Computed values

## ordered AlAs0.25Sb0.75 in No. 121
DFT (PBEsol) results
remark: doubtful
mean electronic dielectric constant ε∞: 11.49
zero-frequency electronic refractive index (directional average): 3.389

## Ge2Si3C2 in No. 160, at 2 GPa
hybrid DFT (HSE06) results
mean density of states in a window of roughly ±0.4 eV centred on EF: 0.102 states/eV per atom

## Mg2GeO4 in No. 74, at 12 GPa
DFT (PBEsol) results
remark: without LO-TO splitting
maximum zone-center phonon frequency (no LO-TO splitting): 831 cm-1
experiment: Mg2GeO4 (Fd-3m) at ambient pressure: highest zone-centre phonon = 777 cm⁻¹ (powder, Raman)

## MgFePt2 in No. 123, -0.5% biaxial strain in the (001) plane
DFT (PBEsol) results
mean density of states in a window of roughly ±0.2 eV centred on EF: 0.515 states/eV per atom
average Fermi velocity: 5.218 10⁵ m/s
spin polarisation in the vicinity of the Fermi level: -41.52 %
largest atomic spin magnetic moment: 2.969 μB
strain-induced change in total energy: 0.693 meV per atom
average in-plane normal stress (+ tensile, − compressive): -1.262 GPa